Q: What does PET-MAD-S 1.6 (machine-learned potential) give for HfTiMo2C4 (space group C2/m) (-1% uniaxial strain along [010])?
A: The volume is 10.7 Å³/atom.

Q: What does revPBE give for NaTiNBr (space group #160)?
A: The energy of formation is -1.12 eV/atom.

Task: estimate the PBE0@PBE result for Mg3SSe2 (space group P3m1) (-1% uniaxial strain along [11-20]).
Answer: calculated smallest direct gap 4.175 eV

Task: estimate the PET-OMat-S (machine-learned potential) result for TaSi$_5$C$_6$ (space group #156) (+3% (0001) biaxial strain).
Answer: energy relative to the unstrained cell 28.98 meV/atom and mean in-plane stress, positive in tension 12.95 GPa

Task: estimate the PW91 result for Fe4CoNi (space group Pm).
Answer: calculated band gap 0.00 eV

Q: What does DFT (r2SCAN) give for FeOCl-type ZrNBr (remark: doubtful)?
A: The hole mass (harmonic mean over directions) is 0.728 m_e.

Task: estimate the SevenNet-l3i5 (machine-learned potential) result for a sheet of SiTe2.
Answer: mean in-plane Young's modulus of the sheet 32.18 N/m

Task: estimate the DFT (LDA) result for Ga$_4$Al$_2$N$_3$As$_3$ (space group #156) (ε$_{biax}$ = -3% in the (0001) plane, all other strains zero).
Answer: density of states within about 0.4 eV of the Fermi level 0.115 states/eV per atom, energy relative to the unstrained cell 22.36 meV/atom and mean in-plane stress, positive in tension -7.881 GPa

Task: estimate the revTPSS result for HfReSi (space group P-62m) (remark: doubtful: it includes the strain energy of another functional's geometry).
Answer: energy of formation -0.86 eV/atom

Q: What does DFT (PBE) give for CsFe$_2$Se$_3$ (space group #63) (remark: not the ground state)?
A: The spin polarisation near the Fermi level is 29.41 % and the largest spin moment on one atom is 2.605 μB.
When it is measured, the ordered moment is 1.71 μB (for Fe, at 4 K, by neutron diffraction, on a single crystal).

Q: What does DFT (LDA) give for bcc Ta?
A: The volume is 17.2 Å³/atom.
As measured, it has a volume of 18.01 Å³/atom (diffraction).

Q: What does MACE-MPA-0+D3(BJ) (machine-learned potential) give for Sn2Ge3SiN8 (space group C2)?
A: The shear modulus (Hill average) is 71.49 GPa, the Young's modulus (Hill average) is 189.0 GPa, the Poisson's ratio (Hill average) is 0.322, the Vickers hardness (empirical estimate) is 10.79 GPa, the longitudinal speed of sound in a polycrystal is 6.899 km/s and the transverse speed of sound in a polycrystal is 3.536 km/s.

Task: estimate the rev-vdW-DF2 result for AgHg (space group #198).
Answer: density of states within about 0.2 eV of the Fermi level 0.274 states/eV per atom

Q: What does DFT (PBE) give for MgCuZn4O6 (space group P3m1) (+3% biaxial strain in the (0001) plane) (remark: doubtful)?
A: The spin polarisation near the Fermi level is -37.98 %.

Q: What does DFT (r2SCAN) give for TlCuZrN$_2$ (space group #115)?
A: The energy of formation is -0.38 eV/atom.

Task: estimate the PBE+D3(BJ) result for ScSbSeTe$_2$ (space group #8).
Answer: density 6.254 g/cm³, mean distance to the nearest neighbour 2.876 Å, lattice constant a 13.84 Å, lattice constant b 3.900 Å, lattice constant c 9.872 Å and β of the conventional cell 93.14 °